Computed values

According to DFT-PBE, NiCu2Al [P2/m] has a volume of 12.1 Å³/atom. According to DFT-PBEsol, Sn2Hg4Se3Te3 [Cm] has a volume of 25.9 Å³/atom. According to PET-OMat-S (machine-learned potential), YFe3 [R-3m] has a volume of 15.1 Å³/atom. According to PET-OMAD-S (machine-learned potential), CaYAl8 [Cmmm] (under uniaxial strain of +2.4% in the [010] direction) has a volume of 20.1 Å³/atom. According to DFT-PBE, K2WF4Cl2 [P4/mmm] has a volume of 22.1 Å³/atom. According to SevenNet-0+D3(BJ) (machine-learned potential), Sr2CaTeO6 [C2/m] has a volume of 14.1 Å³/atom. In the lab, Sr2CaTeO6 (P21/c) shows a volume of 13.91 Å³/atom (diffraction). At the MACE-MPA-0+D3(BJ) (machine-learned potential) level, Hf4ZrSe10 [P-3m1] ((0001) biaxial strain, ε = +2.4%) shows a volume of 25.1 Å³/atom. At the DFT-PBEsol level, hafnium oxide [Pbcn] shows a volume of 12.2 Å³/atom. In the lab, HfO2 (P21/c) shows a volume of 11.53 Å³/atom (diffraction).